DFT results

- AsCl2KSr2 (P-6m2, hexagonal): PBEsol (remark: without LO-TO splitting) top zone-centre optical mode 197 cm-1
- C2MoSi (P3m1, trigonal), (0001) in-plane biaxial strain of +2.4%: PET-OMat-S (machine-learned potential) (remark: without LO-TO splitting) top zone-centre optical mode 721 cm-1
- As2GeS2Te2 (I-4m2, tetragonal): PET-OMat-S (machine-learned potential) (remark: without LO-TO splitting) top zone-centre optical mode 235 cm-1
- wurtzite GeSi (P6_3mc, hexagonal), ε = +2.4% along [11-20], all other strain components zero: GFN1-xTB (tight binding) (remark: without LO-TO splitting) top zone-centre optical mode 320 cm-1; vs measured: Si0.5Ge0.5 (diamond-type random alloy, Fd-3m): highest zone-centre phonon 490 cm⁻¹ (film, 300 K, Raman scattering)